DFT (PBEsol) predicts that La4RhAu2In (R-3m) has an atomic volume of 25.5 Å³ per atom.

MS-PBEl gives Hf2NbC2N (Imm2, No. 44) a calculated band gap E_g of 0.00 eV.

SCAN predicts that Sc5FeAg4 (P4/mmm, No. 123) has an average DOS within approximately ±0.2 eV of the Fermi level of 0.659 states/eV per atom.

MACE-MPA-0 (machine-learned potential) gives Zr2Si3C5 (I-4m2) an atomic volume of 12.6 Å³ per atom.

LAK gives Co2NiGa3 (P4/mmm, No. 123) an average DOS within approximately ±0.2 eV of the Fermi level of 0.384 states/eV per atom.

DFT (PBEsol) predicts that Mg2MnPN4 (Fmm2, No. 42) has a bulk modulus of 164 GPa.

HISS predicts that K2Li2HfS4 (C2/m, No. 12) has a bulk modulus of 41 GPa.

HSE06 hybrid DFT predicts that Ga2Al2BAs5 (P1, No. 1) (P1 order with 63% unlike pairs) has a formation energy of -0.37 eV per atom.

r2SCAN meta-GGA gives La2NiO4 (I4/mmm) (+1% biaxial strain in the (001) plane) a total magnetic moment per atom of 0.29 μB per atom.

DFT (PBEsol) gives UWN4 (P4/mmm, No. 123) (+0.5% biaxial strain in the (001) plane) a lowest Γ-point phonon frequency excluding acoustic modes (imaginary reported as negative) of -493.8 1/cm.

DFT (PBEsol) predicts that Ba2PtNi3 (R-3m, No. 166) (remark: without LO-TO splitting) has a highest optical phonon frequency at Γ of 182 1/cm.

HSE06+D3 predicts that pentaerythritol (C5H12O4) (at 6 GPa) has a conduction-band effective mass of 0.76 m₀.

r2SCAN meta-GGA predicts that ordered MnSe0.2Te0.8 (I-4m2, No. 119) (spins alternating (100) planes) has a total magnetic moment per atom of 0.00 μB per atom.

r2SCAN meta-GGA gives MgFeCu2N (P4/mmm) a formation energy of 0.13 eV per atom.

r2SCAN meta-GGA predicts that Mn3Al3SiGe2 (Amm2, No. 38) has an atomic volume of 12.5 Å³ per atom.

DFT (PBEsol) gives AuAg2Bi4 (C2/m, No. 12) an atomic volume of 25.4 Å³ per atom.

MS-PBEl predicts that CsRbV2N4 (F-43m) (-1.2% biaxial strain in the (001) plane) has an atomic volume of 18.1 Å³ per atom.

SevenNet-0+D3(BJ) (machine-learned potential) predicts that YSCl (Pmmn, No. 59) has an atomic volume of 25.8 Å³ per atom.

rev-vdW-DF2 predicts that PdN2F14 (I4/m) (+1.5% biaxial strain in the (001) plane) has a strain energy E_s of 0.294 meV atom⁻¹ and an average in-plane normal stress (+ tensile, − compressive) of 0.290 GPa.

r2SCAN meta-GGA gives MoRh3Al2 (P4/mmm, No. 123) (+0.75% uniaxial strain along [001]) a strain energy E_s of 0.718 meV atom⁻¹ and a stress along the uniaxial loading direction (positive for tension) of 1.926 GPa.

r²SCAN+SOC predicts that ordered ScSi1.5Ge0.5 (Pm, No. 6) (remark: doubtful: it includes the strain energy of another functional's geometry) has a formation energy of -0.53 eV per atom.

DFT (PBEsol) gives K6Fe2O5 (Cm) (+1.6% uniaxial strain along [001], other dimensions held) (remark: doubtful) a conduction-band effective mass of 1.29 m₀.

HSE06 hybrid DFT predicts that NiAs-type PtSb (P63/mmc) has a formation energy of -0.54 eV per atom. In the lab, it shows a formation enthalpy of -105 kJ/mol (298.15 K, direct synthesis calorimetry).

HSE06 hybrid DFT gives Ta3Ti2W3 (Immm, No. 71) an average DOS within approximately ±0.2 eV of the Fermi level of 0.694 states/eV per atom.